Formula, Space group, Case, Theory, Remark, Total magnetic moment per atom [μB per atom], lab value
MoCo, P4/mmm, -, DFT (LDA), -, 0.61, -
CoPt3Ni2Si3, "P3m1, trigonal", -, vdW-DF-C09, -, 0.21, -
WFe2Al, Fm-3m, -, DFT-PBE, not the ground state, 0.23, -
NiO, -, "nanosheet, +1.2% uniaxial strain in its plane, at right angles to a shortest lattice vector", RPBE, -, 0.63, -
CoZnO2, "P3m1, trigonal", -, DFT-PBE, not the ground state, 0.75, -
Sr2V3Ag2O10, "Fmm2, orthorhombic", -, DFT-r2SCAN, -, 0.06, -
Lu2Ni3B6, "Cmmm, orthorhombic", -, DFT-PBE, -, 0.00, -
HgMnTe2, P-4m2, "+1.5% biaxial strain in the (001) plane, other dimensions held", DFT-PBE, -, 0.00, -
WVS3Se, P3m1, -, optB88-vdW, -, 0.14, -
SbFeO2F2, "C2/c, monoclinic", at 8 GPa, SCAN, -, 0.00, -
Nb2Mo2Se5Te3, "P3m1, trigonal", -, PBE+D3(BJ), -, 0.08, -
RuMn3O8, "Pm, monoclinic", "+1.6% uniaxial strain along [100], other dimensions held", DFT-PBE, not the ground state; doubtful, 0.58, -
Co5SbO12, "C2/m, monoclinic", -, DFT (LDA), -, 0.16, -
EuFe2As2, I4/mmm, -, PW91, -, 1.37, "EuFe2As2 (Fmmm): saturation moment per atom 1.4 μB (in a saturating field, along c, 2 K, SQUID magnetometry)"
Mg2LaNi9, "R-3m, rhombohedral", -0.5% biaxial strain in the (0001) plane, DFT-PBEsol, doubtful, 0.15, -
cubic SrVO3, Pm-3m, spins alternating (111) planes, DFT-PBEsol, doubtful, 0.00, -